Simulation summary

Within GGA-PBE, Pt3Fe [P4/mmm] is found to have a density of electronic states g(E) within roughly 0.4 eV on either side of the Fermi level of 0.949 states/eV per atom and a largest local spin magnetic moment μ$_{spin}$ of 3.350 μB. Experiment gives Pt3Fe (Pm-3m) an ordered moment of 3.3 μB (for Fe, neutron diffraction).

Sn$_{2}$PbAu$_{2}$Mg [R3m] was studied in r2SCAN+SOC, where its density of electronic states g(E) within roughly 0.4 eV on either side of the Fermi level equals 0.384 states/eV per atom.

A neutral P-site vacancy (VP) (site 1 of 4) in Ga$_{3}$InP$_{4}$ [R3m] (32-atom cell, from the pure elements) was studied in PBE+D3 (remark: doubtful: it includes the strain energy of another functional's geometry), where its formation energy equals 3.16 eV.

Pt on a lattice site (PtAg) in Ag [Fm$\bar{3}$m] (1 in 27) was studied in DFT-LDA (remark: doubtful), where its density of electronic states g(E) within roughly 0.4 eV on either side of the Fermi level equals 0.227 states/eV per atom.

Within GGA-PBEsol, tetragonal SrHfO3 [I4/mcm] is found to have a volume of 13.4 Å³/atom.

Within DFT-LDA, PtSnS$_{2}$Te$_{2}$ [P2/m] (remark: doubtful: it includes the strain energy of another functional's geometry) is found to have a ΔE$_{f}$ of -0.39 eV per atom.

Within GGA-PBE, Zr substituting for Nb (site 3 of 3) in TaNbCN [Pm] (1 in 6) is found to have a density of electronic states g(E) within roughly 0.4 eV on either side of the Fermi level of 0.390 states/eV per atom.

Within r2SCAN+rVV10, the (010) surface of Ag2Ni3Sn2 [Cm] (10.0 Å film) is found to have a density of electronic states g(E) within roughly 0.2 eV on either side of the Fermi level of 0.609 states/eV per atom.